Compound & Space group & System & Theory & Remark & Result & experiment \\
\hline
Hf$_5$Sn$_2$N$_3$ & R$\bar{3}$m & - & r²SCAN & - & mass density 12.53 g/cm3; energy above the lowest-energy combination of other phases 60 meV/atom; E$_{coh}$ per atom 6.52 eV atom⁻¹; density of states at the Fermi level 0.29 per eV per atom & - \\
Nb$_2$Se & C2/m & - & PBEsol & - & mass density 8.07 g/cm3; energy above the lowest-energy combination of other phases -4 meV/atom; density of states at the Fermi level 0.54 per eV per atom & - \\
TiSnSb & Fddd & - & PBEsol & - & magnetic moment per atom 0.00 μB/atom & - \\
Rb$_4$BiSc(IO$_3$)$_{10}$ & C2 & - & r²SCAN & - & calculated E$_g$^dir 3.56 eV; calculated band gap with SOC 3.32 eV & - \\
Ir$_2$Ge$_3$ & P6$_3$/mmc & - & r²SCAN & - & E$_{form}$ -0.24 eV atom⁻¹ & - \\
Pb$_5$TeS$_4$ & R$\bar{3}$m & - & r2SCAN+rVV10 & - & mean atomic volume 27.7 Å3/atom & - \\
CaPdBi & Pnma & - & r²SCAN & - & mean atomic volume 24.2 Å3/atom & - \\
Ag4TeSe5 & I4/m & - & r2SCAN+rVV10 & - & E$_{form}$ -0.08 eV atom⁻¹ & - \\
monoclinic Ag$_2$CO$_3$ & - & - & r²SCAN & - & elongation of the Wulff shape 1.39; equilibrium crystal shape (ECS) flatness 2.47; Wulff area fraction of the main facet family 46 %; weighted surface energy of the Wulff shape 0.355 J/m^2; E$_f$ of a 5 nm nanoparticle -0.806 eV atom⁻¹; sphericity of the equilibrium crystal shape 0.75 & - \\
PrCuGe2 & Cmcm & (111) surface & r²SCAN & - & E$_{vac}$ − E$_F$ 3.63 eV & - \\
In$_2$SbSe & I4$_1$/amd & - & r2SCAN+rVV10 & - & magnetic moment per atom 0.00 μB/atom & - \\
Bi2O2S & Pnnm & Mo on Bi's site & the study of a defect in HSE06 (with r2SCAN's lattice and size correction) & - & HSE06 depth of the defect's deepest level from the nearer band edge 0.67 eV & - \\
CaCu$_2$Si (101) & Pnma & - & r²SCAN & on (101), O next to Ca, H to Si & H$_2$O dissociated-state energy with the fragments next to each other (r2SCAN meta-GGA) -1.33 eV & - \\
CaPt$_4$Si$_2$ & Pnma & - & r²SCAN & - & shear modulus 53 GPa; Young's modulus E 142 GPa & - \\
triclinic Sr8RhPa3F44 & P1 & - & r²SCAN & - & mass density 4.32 g/cm3; energy above the lowest-energy combination of other phases 51 meV/atom; E$_{coh}$ per atom 4.65 eV atom⁻¹ & - \\
Y$_2$Se$_2$S & Immm & - & r2SCAN+rVV10 & - & shear modulus 28 GPa; Young's modulus E 72 GPa & - \\
Sr$_2$GaSbO$_6$ & I4/m & - & HSE06 & - & calculated bandgap energy 3.24 eV & band gap 3.83 eV (B-site ordered tetragonal double perovskite, powder, 300 K, diffuse reflectance) \\
LaRhSn & P-62m & - & r²SCAN & - & mean atomic volume 23.0 Å3/atom & - \\
RaCa$_2$Pt & Cmcm & - & r2SCAN+rVV10 & - & mass density 5.87 g/cm3; energy above the lowest-energy combination of other phases 83 meV/atom; E$_{coh}$ per atom 3.57 eV atom⁻¹; density of states at the Fermi level 0.52 per eV per atom & - \\
PdH$_6$C$_4$O$_4$ (001) & P2$_1$/m & - & r2SCAN+rVV10 & - & IP 3.61 eV & - \\
AgAu$_7$ (111) & Fm$\bar{3}$m & - & the study of adsorption in HSE06 (starting from r2SCAN's structures) & - & H adsorption energy (HSE06) 0.138 eV; CO adsorption energy (HSE06) -0.14 eV; HSE06 adsorption energy difference E$_{ads}$(H) − E$_{ads}$(CO) 0.28 eV & - \\
MnP-type PdSi & - & dilute Sb solute & r²SCAN & - & Sb solution enthalpy 1.06 eV; solution energy of Sb referenced to its chemical potential at saturation 1.06 eV; volume change per Sb solute atom 10.2 Å³ & - \\
Mn$_8$Si (001) & Fmm2 & - & r²SCAN & - & specific surface energy 1.67 J/m^2 & - \\
Be$_{15}$CoO$_{16}$ & Cm & - & r²SCAN & - & shear modulus 146 GPa; Young's modulus E 359 GPa & - \\